Calculated properties

Within DFT-PBEsol, L10 CoPt (P4/mmm) (+1% uniaxial strain along [001]) is found to have a magnetic moment per atom of 1.09 μB/atom. In the lab, unstrained CoPt (P4/mmm) shows a net moment of 1.2 μB/atom.
In2PbFeCl6 (R-3) (ε_[11-20] = -2.4%, uniaxial) was studied in MS-B86bl, where its magnetic moment per atom equals 0.40 μB/atom.
Within BEEF-vdW, Pt6FeIr (P-3m1) is found to have a magnetic moment per atom of 0.63 μB/atom.
Within DFT (LDA), wurtzite manganese(II) telluride (P63mc) (biaxially strained by +2% in the (10-10) plane) (remark: not the ground state) is found to have a magnetic moment per atom of 2.45 μB/atom.
Within DFT-r2SCAN, TiMnO3 (R3c) (pressure: 10 GPa) is found to have a magnetic moment per atom of 0.00 μB/atom.
Within PBEsol+SOC, Pt2VTeSe5 (Cm) is found to have a magnetic moment per atom of 0.09 μB/atom.
TiCo5 (Cm) (biaxially strained by +1.5% in the (010) plane) was studied in DFT (LDA), where its magnetic moment per atom equals 0.79 μB/atom.
Within DFT-PBEsol, Co4Sn (R-3m) is found to have a magnetic moment per atom of 1.24 μB/atom.
HfZrVS6 (Cm) (AFM, alternating (001) planes) was studied in DFT (LDA), where its magnetic moment per atom equals 0.00 μB/atom.
FeCoNi4 (C2/m) was studied in DFT-r2SCAN, where its magnetic moment per atom equals 1.20 μB/atom.
Cs2UI6 (P-3m1) was studied in v2-sregTM, where its magnetic moment per atom equals 0.22 μB/atom.
Ru2Al2Co (R3m) (keeping the Ru2Rh2Co lattice) was studied in DFT-r2SCAN, where its magnetic moment per atom equals 0.33 μB/atom.
Within r2SCAN+rVV10, Na2OsCl6 (R-3) (biaxially strained by -0.5% in the (0001) plane) is found to have a magnetic moment per atom of 0.22 μB/atom.
Fe2PtAl3 (P4/mmm) was studied in SOGGA, where its magnetic moment per atom equals 0.09 μB/atom.
Ca2FeMoO6 (Fm-3m) was studied in DFT-r2SCAN, where its magnetic moment per atom equals 0.40 μB/atom. When Ca2FeMoO6 (monoclinic double perovskite, P21/c) is measured, the saturation moment per atom is 0.37 μB (ceramic, SQUID magnetometry).
Mo3InO9 (P6mm) (ε_[0001] = +1.2%, uniaxial) was studied in DFT-PBEsol, where its magnetic moment per atom equals 0.05 μB/atom.